Calculated properties

PET-OMat-S (machine-learned potential) run on infinite-layer CuCaO2 finished: atomic volume = 12.0 Å^3/atom
MACE-MPA-0 (machine-learned potential) run on IrNb (P4/mmm) finished: atomic volume = 16.2 Å^3/atom [measured: volume = 15.68 Å³/atom (diffraction)]
PET-OMAD-S (machine-learned potential) run on rock-salt ScSb (Fm-3m), at a pressure of 1.5 GPa finished: atomic volume = 23.9 Å^3/atom [measured: ScSb (Fm-3m) at ambient pressure: volume = 25.05 Å³/atom (diffraction)]
DFT (PBEsol) run on AlBAs2 (R3m), -0.75% biaxial strain parallel to (0001) finished: atomic volume = 17.9 Å^3/atom
DFT (LDA) run on YRh3Ga (Pm-3m) finished: atomic volume = 18.0 Å^3/atom
DFT (LDA) run on SnKP (P63mc) finished: atomic volume = 27.5 Å^3/atom
PET-MAD-S 1.6 (machine-learned potential) run on Cu2Al3 (P-3m1), +1% biaxial strain in the (0001) plane finished: atomic volume = 14.8 Å^3/atom
DFT (LDA) run on cadmoselite (CdSe), at a pressure of 3 GPa finished: atomic volume = 26.3 Å^3/atom [measured: CdSe (P63mc) at ambient pressure: volume = 28.05 Å³/atom (diffraction)]
SevenNet-0 (machine-learned potential) run on TiSiC2 (R3m) (remark: doubtful: it relaxed to a cell whose proportions differ from the given one's by over 8%) finished: atomic volume = 11.6 Å^3/atom
GFN1-xTB (tight binding) run on fluorite-type CoSi2, at a pressure of 4 GPa finished: atomic volume = 13.4 Å^3/atom [measured: CoSi2 (Fm-3m) at ambient pressure: volume = 12.87 Å³/atom (diffraction)]
DFT (LDA) run on Co2HfSi2 (I4/mmm) finished: atomic volume = 12.6 Å^3/atom
PET-OMAD-S (machine-learned potential) run on GaBPSb (P3m1), at a pressure of 3 GPa finished: atomic volume = 18.3 Å^3/atom